Computed values

compound & space group & case & theory & remark & result & measured \\
\hline
Ge2As2Te5 & P-3m1 & P substituting for Ge, 1 in 8 & PW91 & doubtful: it includes the strain energy of another functional's geometry & substitutional energy 1.13 eV & - \\
ordered SnAs0.75P0.25 & Pm-3m & - & SevenNet-0 (machine-learned potential) & - & G_Hill 27.56 GPa; E_VRH 68.96 GPa; max. Γ phonon freq. (computed cell) 116.6 cm⁻¹; ΔE_mix vs. Fm-3m SnP and Fm-3m SnAs 20.03 meV per atom; isotropic Poisson ratio (VRH) 0.251; isotropic aggregate VP 3.625 km/s & - \\
Ti2CN & P4/mmm & (110)-oriented surface, 12.9 Å thick & rev-vdW-DF2 & - & electron work function 3.85 eV & - \\
luzonite-type In0.25Ga0.75P & - & - & PET-OMat-S (machine-learned potential) & - & cell volume per atom 22.2 Å^3/atom & - \\
SnLi2N2 & P-3m1 & (11-20)-oriented surface, 9.8 Å thick & DFT-PBEsol & - & average nearest-neighbor distance 2.057 Å; vertical distance between the film's topmost and bottommost nuclei 8.511 Å; smallest interatomic separation 1.979 Å & - \\
Cu2Sb & P4/nmm & - & DFT-r2SCAN & - & density of states N(E) averaged over approximately EF ± 0.4 eV 0.265 states/eV per atom & - \\
NiHfSi & F-43m & (110)-oriented surface, 6.1 Å thick & PET-OMat-S (machine-learned potential) & - & specific surface energy 2.20 J/m² & - \\
vanadium metal & Im-3m & (110)-oriented surface, 12.6 Å thick & revPBE & doubtful: it includes the strain energy of another functional's geometry & specific surface energy 2.34 J/m² & V (bcc, Im-3m): mean surface energy 2.5 J/m² \\
BiHg2Li & Fm-3m & V_Li[0], 32-site supercell, all Δμ = 0 relative to the elemental phases & DFT-PBEsol & - & formation energy E_f 1.12 eV & - \\
yttrium dodecaboride & Fm-3m & (001)-oriented surface, 3.7 Å thick & DFT-PBE & - & electron work function 5.83 eV & YB12 (Fm-3m): work function 4.59 eV (298 K) \\
B2 KCl & Pm-3m & - & r2SCAN+D4 & - & cell volume per atom 26.4 Å^3/atom & KCl (Fm-3m): volume 31.15 Å³/atom (diffraction) \\
indium(II) sulfide & P6_3/mmc & 2D form, 3-layer & PBE0@PBE & - & theoretical VBM–CBM gap 2.56 eV & bulk InS (orthorhombic, Pnnm): band gap 1.9 eV \\
In2AlP3 & P3m1 & neutral In vacancy (site 1 of 2), 24-atom cell, from the pure elements & DFT-r2SCAN & doubtful: it includes the strain energy of another functional's geometry & formation energy E_f 4.87 eV & - \\
Cd2SrAs2 & P-3m1 & (0001)-oriented surface, 7.3 Å thick & DFT-PBE & - & electron affinity (EA) 4.08 eV & - \\
TiTaSi2 & R-3m & neutral Ti interstitial, 28-atom cell & DFT-PBE & - & density of states N(E) averaged over approximately EF ± 0.4 eV 0.628 states/eV per atom & - \\
β-tin elemental silicon & - & (001)-oriented surface, 9.8 Å thick & DFT-r2SCAN & doubtful: it includes the strain energy of another functional's geometry & specific surface energy 0.95 J/m² & Si (Fd-3m): surface energy 1.24 J/m² \\